Computed values

compound  symmetry  theory  result  observed
TlZnBr₃  P2₁2₁2₁, no. 19  hybrid DFT (HSE06)  calculated Eg^dir 4.77 eV  -
Li2PtH6  Fm-3m  hybrid DFT (HSE06)  calculated Eg^dir 5.64 eV  -
AgPaTe₃  Cmcm, no. 63  r2SCANh  calculated Eg^dir 0.36 eV; density 8.03 g/cm3  -
Ge₂N₂S  Cmc2₁, no. 36  hybrid DFT (HSE06)  calculated Eg^dir 4.00 eV; density 4.31 g/cm3; energy relative to competing phases 50 meV per atom  -
LiSr₂Cu₃Se₄  Pmn2₁, no. 31  hybrid DFT (HSE06)  calculated Eg^dir 2.06 eV  -
K₂NiF₆  Fm-3m, no. 225  DFT (r2SCAN)  calculated Eg^dir 2.53 eV  -
Ba₃Se₂F₂  R-3m, no. 166  r2SCAN+rVV10  calculated Eg^dir 3.02 eV  -
NaYIn₂Br₆  P2₁/c, no. 14  hybrid DFT (HSE06)  calculated Eg^dir 3.91 eV  -
NaLaBe₄N₄  P4/nbm, no. 125  DFT (r2SCAN)  calculated Eg^dir 2.64 eV  -
Li₂BeH₄  Fd-3m, no. 227  hybrid DFT (HSE06)  calculated Eg^dir 5.53 eV  -
RbAcMo₂O₈  C2/m, no. 12  hybrid DFT (HSE06)  calculated Eg^dir 5.50 eV  -
SrCuSb  P6₃/mmc, no. 194  hybrid DFT (HSE06)  calculated Eg^dir 0.99 eV  -
BaCN₂  Pnnm, no. 58  hybrid DFT (HSE06)  calculated Eg^dir 5.24 eV  -
Tl8Si3Te4Se6  C2  r2SCAN+rVV10  calculated Eg^dir 1.36 eV  -
Ag₃Al₃(PO₄)₄  P-1, no. 2  DFT (r2SCAN)  calculated Eg^dir 2.51 eV  -
CsNb₂Se₄  Pmm2, no. 25  DFT (r2SCAN)  calculated Eg^dir 0.12 eV  -
CsInZr₂O₆  C2/m, no. 12  hybrid DFT (HSE06)  calculated Eg^dir 5.65 eV  -
Cu₂SiSe₃  Cc, no. 9  hybrid DFT (HSE06)  calculated Eg^dir 1.45 eV  -
MgZnO2  Pmmn  hybrid DFT (HSE06)  calculated Eg^dir 4.78 eV  MgZnO2 (alloy, P63mc): band gap 4.5 eV (film)
La2LuO4I  P4/mmm  hybrid DFT (HSE06)  calculated Eg^dir 3.59 eV  -
Cs2PdBr4  P4/mmm  hybrid DFT (HSE06)  calculated Eg^dir 2.82 eV  -
Cs₇GdO₅  P1, no. 1  DFT (r2SCAN)  calculated Eg^dir 2.31 eV  -
Bi(IO3)2Br  C2  hybrid DFT (HSE06)  calculated Eg^dir 3.80 eV  -
Tl₂ZrBr₆  P4/mnc, no. 128  hybrid DFT (HSE06)  calculated Eg^dir 3.68 eV  -
CdI2-type GeI₂  -  HSE06+D3  calculated Eg^dir 2.50 eV; density 5.34 g/cm3; energy relative to competing phases -66 meV per atom  band gap 2.59 eV (optical measurement)
HfZrTe₂O₈  P2₁, no. 4  hybrid DFT (HSE06)  calculated Eg^dir 4.95 eV  -
Na3LuI6  C2  hybrid DFT (HSE06)  calculated Eg^dir 4.61 eV  -
CsPbZrF₇  C2/m, no. 12  DFT (r2SCAN)  calculated Eg^dir 5.66 eV  -
Ba3BiBO3  P-421m  r2SCAN+rVV10  calculated Eg^dir 1.46 eV  -
Sr₂LuSbO₆  C2/m, no. 12  hybrid DFT (HSE06)  calculated Eg^dir 5.64 eV  -
K₃PO₄  Pnma, no. 62  DFT (r2SCAN)  calculated Eg^dir 4.76 eV  -
RbTl(IO₃)₂  R3m, no. 160  hybrid DFT (HSE06)  calculated Eg^dir 3.90 eV  -